TiV2Ta3Ge3 [#38] was studied in MACE-MPA-0 (machine-learned potential), where its cell volume per atom equals 15.5 Å^3/atom.
Within MACE-MPA-0+D3(BJ) (machine-learned potential), Be2Si2AsP3 [#5] is found to have a cell volume per atom of 16.7 Å^3/atom.
CaMg2CdTe2Se2 [#139] was studied in HSE06, where its cell volume per atom equals 25.5 Å^3/atom.
Within r²SCAN, Li5CuO4 [#12] is found to have a cell volume per atom of 9.4 Å^3/atom.
Within PBEsol, NbVW2Si2C6 [#8] is found to have a cell volume per atom of 11.8 Å^3/atom.
Within TPSS, Sc2VAsO8 [#119] is found to have a cell volume per atom of 11.9 Å^3/atom.
Within r2SCAN+D3(BJ)-ATM, Ca2ZnO3 [Immm] is found to have a cell volume per atom of 12.2 Å^3/atom.
Within SevenNet-l3i5+D3(BJ) (machine-learned potential), In3Ga2N2Sb3 [#5] is found to have a cell volume per atom of 23.7 Å^3/atom.
Co2PtNi [I4/mmm] was studied in PET-OMat-S (machine-learned potential), where its cell volume per atom equals 12.2 Å^3/atom.
Within SevenNet-0 (machine-learned potential), ErAuSn [#186] is found to have a cell volume per atom of 23.8 Å^3/atom. Experimentally, ErAuSn (F-43m) has a volume of 24.02 Å³/atom (diffraction).
MgCu4P2 [C2/m] was studied in PBEsol, where its cell volume per atom equals 13.4 Å^3/atom.
NiPdZn10 [#44] was studied in r2SCAN+rVV10, where its cell volume per atom equals 13.3 Å^3/atom.
Within r²SCAN, Mg6In2Ga [#71] is found to have a cell volume per atom of 21.5 Å^3/atom.
Within MACE-MPA-0 (machine-learned potential), B2 ErZn is found to have a cell volume per atom of 22.0 Å^3/atom.
Within GFN1-xTB (tight binding), SnSi7C2 [#8] is found to have a cell volume per atom of 17.9 Å^3/atom.
Within r²SCAN, VTa2Si2 [#127] is found to have a cell volume per atom of 14.8 Å^3/atom.